* MoSeTe (#164), two-dimensional (2D) nanosheet, number of layers: 2: HSE06@PBE calculated lowest direct band-gap energy E_dir 1.941 eV
* scheelite-type PbWO4 (I41/a), (001) surface, 11.9 Å film: HSE06@PBE calculated lowest direct band-gap energy E_dir 4.349 eV [measured: bulk PbWO4 (scheelite, I41/a): band gap 3.9 eV]
* r-boron nitride (#160): HSE06 hybrid DFT calculated lowest direct band-gap energy E_dir 6.107 eV [measured: BN (hexagonal layered, P63/mmc): smallest direct gap 6.36 eV (film, 300 K, photocurrent excitation spectroscopy)]
* Janus SnSSe, two-dimensional (2D) nanosheet, layer count 1: HSE06@PBE calculated lowest direct band-gap energy E_dir 2.092 eV
* In₂SeS (#164), two-dimensional (2D) nanosheet, number of layers: 3: DFT-LDA calculated lowest direct band-gap energy E_dir 0.822 eV
* HfSn₂S₆ (#148), two-dimensional (2D) nanosheet, number of layers: 2: DFT (PBE) calculated lowest direct band-gap energy E_dir 1.014 eV
* Ge₂N₂O(010) (#36), 8.8 Å thin film: HSE06@PBE calculated lowest direct band-gap energy E_dir 2.880 eV
* β-germanium nitride (#176): PBE0@PBE calculated lowest direct band-gap energy E_dir 4.174 eV
* cubic aluminum nitride(110) (#216), 7.8 Å thin film: DFT-LDA calculated lowest direct band-gap energy E_dir 2.639 eV [measured: AlN (F-43m): smallest direct gap 5.93 eV (film, spectroscopic ellipsometry)]
* indium(I) iodide (#63), two-dimensional (2D) nanosheet, number of layers: 3: r²SCAN+rVV10 calculated lowest direct band-gap energy E_dir 1.760 eV
* InGaSe₂ (#160), two-dimensional (2D) nanosheet, number of layers: 2: PBE0@PBE calculated lowest direct band-gap energy E_dir 2.359 eV
* Y₂Si₃N₄O₃(100) (#113), 3.8 Å thin film: HSE06@PBE calculated lowest direct band-gap energy E_dir 3.924 eV
* tetragonal hafnium oxide(100), 3.5 Å thin film: HSE06@PBE calculated lowest direct band-gap energy E_dir 5.684 eV [measured: bulk HfO2 (monoclinic, P21/c): smallest direct gap 5.61 eV (powder, 300 K, diffuse reflectance)]
* ZrTiO4 (C2/m), (100) surface, 12.1 Å film: WC calculated lowest direct band-gap energy E_dir 3.157 eV [measured: bulk ZrTiO4 (alloy, Pbcn): band gap 3.65 eV (diffuse reflectance at room temperature)]
* B1 lithium chloride(110), 16.1 Å thin film: WC calculated lowest direct band-gap energy E_dir 5.292 eV [measured: bulk LiCl (Fm-3m): band gap 9.4 eV]
* Ba₂LaTaO₆(010) (#12), 9.2 Å thin film: DFT (PBEsol) calculated lowest direct band-gap energy E_dir 2.317 eV
* PbCa₂F₆(101̄0) (#164), 6.8 Å thin film: PBE0@PBE calculated lowest direct band-gap energy E_dir 7.172 eV
* CdI2-type hafnium disulfide: HSE06@PBE calculated lowest direct band-gap energy E_dir 2.901 eV
* thortveitite-type indium disilicate(110), 5.2 Å thin film: DFT (PBEsol) calculated lowest direct band-gap energy E_dir 2.159 eV
* SnBiSbTe4 (R3m), sheet, 1 layer: HSE03 calculated lowest direct band-gap energy E_dir 1.006 eV
* potassium chloride, (110)-oriented film, t ≈ 8 Å, outermost K atoms replaced with Rb: HSE06 hybrid DFT calculated lowest direct band-gap energy E_dir 5.224 eV
* zinc blende ZnTe(110), 4.4 Å thin film: GLLB-SC calculated lowest direct band-gap energy E_dir 3.574 eV [measured: bulk ZnTe (F-43m): band gap 2.3 eV (bulk)]
* β-Li2SO4 (P21/c), (001) surface, 8.0 Å film: PBE+D3(BJ) calculated lowest direct band-gap energy E_dir 5.894 eV
* Al3PAsSb (Cm): HSE06@PBE calculated lowest direct band-gap energy E_dir 1.470 eV
* KAlTe2 (I4/mcm), (101) surface, 5.3 Å film: DFT-LDA calculated lowest direct band-gap energy E_dir 2.262 eV
* α-quartz silica (#154): HSE06@PBE calculated lowest direct band-gap energy E_dir 7.838 eV [measured: SiO2 (P42/mnm): optical gap 8.75 eV (single crystal, 290 K, optical absorption threshold)]
* GaAl4Sb5 (Imm2), (100) surface, 8.7 Å film: rev-vdW-DF2 calculated lowest direct band-gap energy E_dir 0.791 eV [measured: Al0.8Ga0.2Sb (alloy, F-43m): band gap 1.49 eV (300 K, cast ingot, p-type 8.6e17 to 2.8e18 cm-3, optical)]
* rock salt scandium phosphide(110) (#225), 3.7 Å thin film: DFT (PBEsol) calculated lowest direct band-gap energy E_dir 1.030 eV [measured: bulk ScP (Fm-3m): band gap 1.1 eV (p to d gap)]
* orthorhombic germanium monosulfide (#62), two-dimensional (2D) nanosheet, layer count 1: DFT-LDA calculated lowest direct band-gap energy E_dir 1.659 eV [measured: bulk GeS (Pnma): smallest direct gap 1.6 eV (single crystal, room-temperature absorption)]
* coccinite (mercuric iodide), two-dimensional (2D) nanosheet, layer count 1: r²SCAN+D4 calculated lowest direct band-gap energy E_dir 2.238 eV [measured: bulk HgI2 (P42/nmc): band gap 2.13 eV (300 K)]
* SiGe (Pnma), (001) surface, 3.4 Å film, hydrogen-capped: HSEsol calculated lowest direct band-gap energy E_dir 2.119 eV
* In3P2As (I-4m2), (100) surface, 8.4 Å film: HSE06@PBE calculated lowest direct band-gap energy E_dir 1.723 eV